Calculated properties

Ag8MnSn3Te4S8(111) surface (No. 42) by r2SCAN+rVV10 → surface energy 0.49 J/m2
PbTiTeO6 (No. 163) by HSE06 → computed least direct gap 2.65 eV
metaarsenious acid (No. 33) by HSE06 → computed least direct gap 5.45 eV, computed band gap with spin-orbit coupling 5.40 eV, density 2.57 g/cm³, energy above competing phases 17 meV/atom
CaTiSe2 (R-3m) by r2SCAN → formation energy -1.70 eV/atom
Zn2Sn2Sb3P (No. 5), compare: elements by RPBE → volume in RPBE 31.09 Å³ per atom, formation energy in RPBE -0.099 eV per atom
vanadium selenide (V5Se4) (No. 12), (20-1)-oriented surface by RPBE → adsorption energy of H by RPBE 0.48 eV, adsorption energy of OH by RPBE -0.32 eV, adsorption energy of H less that of OH by RPBE 0.81 eV
CaTh(AsO4)2 (No. 119) by a hybrid's calculation of manganese's light (HSE06 ΔSCF on r2SCAN+U's structure, scaled to measurement) → energy of Mn²⁺'s emission 2.563 eV
Cu2CdTiSeS3 (No. 8) by r2SCAN → shear modulus 20 GPa, Young's modulus 54 GPa
strontium calcium magnesium phosphide (SrCaMgP2) (No. 36) by r2SCAN → volume 24.9 Å³/atom
V36C23S (No. 25), spin-paired calculation by r2SCAN → density 6.04 g/cm³, cohesive energy 6.37 eV/atom, states at Fermi level 0.453 per eV per atom
intermetallic HfNb2Mo (No. 225) by r2SCAN → net magnetic moment 0.00 μB/atom
calcium gallium sulfide (No. 66) by r2SCAN+rVV10 → volume 21.8 Å³/atom; vs expt.: CaGa2S4 (P21/c): volume = 22.55 Å³/atom (270 K, diffraction)
Ru2SeS3 (P21), In on Ru's site by the study of a defect (r2SCAN, against HSE06's band edges) → defect's formation energy in mid-gap, under the growth that favours it 1.20 eV, defect's formation energy in mid-gap on its cheapest site, under the growth that favours it 1.20 eV
AuSi (Cmcm), compare: mixture by LDA → volume in LDA 20.81 Å³ per atom, formation energy in LDA -0.041 eV per atom
magnesium mercury telluride (Mg2HgTe3) (No. 36), neutral magnesium monovacancy (VMg), Mg-rich conditions by r2SCAN → formation energy 3.82 eV
scandium molybdenum oxide (ScMoO4) (No. 2) by an optimally tuned hybrid (PBE-based, with a spin-orbit correction) → computed excess of the least direct gap over the band gap, by the optimally tuned hybrid 0.02 eV
Pb5Bi2Te8 (P-3m1) by r2SCAN+rVV10 → bulk modulus 38 GPa
zirconium digermanide(001) surface (No. 63) by PBEsol → surface energy 1.36 J/m2
intermetallic Dy3Ni3Cu (No. 63) by r2SCAN → density 9.55 g/cm³, energy above competing phases 2 meV/atom, states at Fermi level 0.61 per eV per atom
GaAsO4 (C2221) by HSE06 → computed band gap 5.41 eV
Rb2TiO3 (Cmce) by HSE06 → formation energy -2.47 eV/atom
RuAsS (P21) by r2SCAN+rVV10 → bulk modulus 154 GPa
intermetallic Nb3W (No. 225) by r2SCAN+rVV10 → bulk modulus 212 GPa
hexagonal beta-cuprous thiocyanate(10-10) surface by r2SCAN → surface energy 0.15 J/m2
gadolinium yttrium oxide (Gd3YO6) (No. 148), (21-34)-oriented surface by HSE06, as a correction to r2SCAN (remark: about 0.3 eV less on a face of like energy) → electron affinity by HSE06 0.32 eV, ionisation energy by HSE06 5.83 eV
BaAs2Se4 (P21/c) by r2SCAN+rVV10 → bulk modulus 28 GPa
intermetallic MnFe4 (No. 69) by r2SCAN → volume 12.1 Å³/atom
barium copper phosphide (BaCu4P2) (No. 166) by r2SCAN → volume 16.6 Å³/atom
Zn4O(AsO4)2(11-1) surface (No. 14) by r2SCAN → surface energy 0.59 J/m2
barium niobium oxide (Ba2Nb15O32) (No. 148), (0001)-oriented surface by RPBE → adsorption energy of H by RPBE -0.99 eV, adsorption energy of S by RPBE -1.66 eV, adsorption energy of H less that of S by RPBE 0.67 eV
Ag3NSeO3 (No. 161), interstitial hydrogen atom (H_i) by r2SCAN, against HSE06's band edges → formation energy of interstitial H⁺ at the valence-band top -0.44 eV
cubic perovskite SrNbO3 by r2SCAN+rVV10 → net magnetic moment 0.00 μB/atom